* Mo5FeB2 (I4/mcm): r2SCAN magnetization M 0.00 μ_B/atom
* NaYF4 (I41/amd): HSE06 computed direct gap Eg^dir 9.32 eV
* LaY2GaO6 (#4): HSE06 computed direct gap Eg^dir 5.29 eV
* Cu2TcCl6 (#148): r2SCAN+rVV10 E_f -0.89 eV atom⁻¹
* spinel NiFe2O4: r2SCAN+U computed Eg 1.48 eV
* GaTa(BO3)2 (R-3): r2SCAN E_f -2.43 eV atom⁻¹
* CeCr2B6 (#71): r2SCAN density 6.19 g cm⁻³, energy above the lowest-energy combination of other phases -26 meV per atom, atomisation energy per atom 5.93 eV atom⁻¹, total density of states (TDOS) at EF 0.32 per eV per atom
* Li3BeH5 (I4/mcm): r2SCAN atomic volume 7.7 Å^3/atom
* NaBeP (#194): a fit to the RPA's screening (on r2SCAN's bands) screening wave vector 1.17 Å⁻¹
* NiAl2GeO6 (R3): r2SCAN (remark: the magnetic order is undecided) magnetization M 0.00 μ_B/atom
* Mn3Co3BP2 (#189): r2SCAN largest local moment 3.07 μ_B, saturation magnetization 1.43 T, magnitude of the spin polarisation P at the Fermi energy 56 %, lowest energy among non-FM spin configurations, referenced to FM 62 meV per magnetic atom
* KNaPb2Se3 (P-1): r2SCAN+rVV10 computed Eg 1.40 eV
* TiBO3 (#15): r2SCANh computed direct gap Eg^dir 1.87 eV, density 3.78 g cm⁻³
* Rb2MgCrF6 (#36): r2SCAN+U E_f -3.21 eV atom⁻¹
* YFe4Ge2 (P42/mnm): r2SCAN largest local moment 2.70 μ_B, saturation magnetization 1.09 T, magnitude of the spin polarisation P at the Fermi energy 31 %, lowest energy among non-FM spin configurations, referenced to FM 31 meV per magnetic atom [measured: YFe4Ge2 (Pnnm): ordered moment = 0.63 μB (polycrystal, for Fe, 1.5 K, neutron powder diffraction)]
* ordered Ta2.5Nb0.5Mn3C (#109): r2SCAN largest local moment 3.19 μ_B, saturation magnetization 0.26 T, magnitude of the spin polarisation P at the Fermi energy 12 %, lowest energy among non-FM spin configurations, referenced to FM -90 meV per magnetic atom
* FeCoSi (#62): PBE magnetization M 0.79 μ_B/atom
* In2GeP2 (#44): HSE06 computed direct gap Eg^dir 1.10 eV
* LuCrB4 (#65): PBEsol magnetization M 0.00 μ_B/atom
* Eu2RhSi3 (#25): r2SCAN shear modulus G 44 GPa, Young modulus 111 GPa
* Cs4Sn3I12 (#166): HSE06 computed Eg 0.00 eV
* Ca4Mg4Co3H19 (#160): r2SCAN magnetization M 0.00 μ_B/atom
* BeGeAs2 (I-42d): HSE06 magnetization M 0.00 μ_B/atom
* GaZrS3 (#156): r2SCAN+rVV10 atomic volume 22.5 Å^3/atom
* Rb2KNiF6 (I4/mmm): r2SCAN+U computed direct gap Eg^dir 1.27 eV
* isokite (CaMg(PO4)F): r2SCAN atomic volume 11.3 Å^3/atom
* TcBr3 (Pmmn): r2SCAN+rVV10 density 5.14 g cm⁻³, energy above the lowest-energy combination of other phases 31 meV per atom, atomisation energy per atom 3.27 eV atom⁻¹
* VReF6 (R-3): PBE largest local moment 1.96 μ_B, saturation magnetization 0.00 T
* Ca2Rh5B4 (#69): PBE shear modulus G 82.7 GPa, Young modulus 211 GPa
* AgInSnSe4 (I-4): HSE06+D3 E_f -0.46 eV atom⁻¹
* Cd4SnBi4 (#82): r2SCAN density 6.06 g cm⁻³, atomisation energy per atom 1.72 eV atom⁻¹
* AgCo2SeCl3 (P-4m2): r2SCAN density 4.20 g cm⁻³, energy above the lowest-energy combination of other phases 79 meV per atom, atomisation energy per atom 3.33 eV atom⁻¹, total density of states (TDOS) at EF 0.22 per eV per atom